Crystal & Symmetry & Case & Method & Remark & Bulk modulus [GPa] & measured \\
\hline
Hg2ZnTe3 & Imm2, No. 44 & - & Stillinger-Weber (force field) & - & 45 & - \\
GdScFe4 & F-43m, No. 216 & - & SevenNet-0 (machine-learned potential) & - & 86 & - \\
CsCl-type VFe & - & at the lattice parameters of VRu & DFT (PBEsol) & doubtful & 93 & unstrained VFe (Pm-3m): bulk modulus 176 GPa (ultrasonic pulse-echo) \\
MgCd2 & Fd-3m, No. 227 & at the lattice parameters of MgZn2 & r2SCAN meta-GGA & - & 230 & - \\
ZrSi5C3Ge3 & P3m1, No. 156 & - & SevenNet-0 (machine-learned potential) & - & 115 & - \\
TaN & P6_3/mmc, No. 194 & - & PET-OMat-S (machine-learned potential) & - & 328 & TaN (phase not stated): bulk modulus 288 GPa \\
ScHf3Al12 & P4mm, No. 99 & - & SevenNet-l3i5 (machine-learned potential) & - & 99 & - \\
fcc Fe & Fm-3m, No. 225 & - & AM05 & not the ground state; doubtful & 327 & bulk modulus 127 GPa (fcc, zero-pressure term of linear pressure fit, synchrotron X-ray diffraction) \\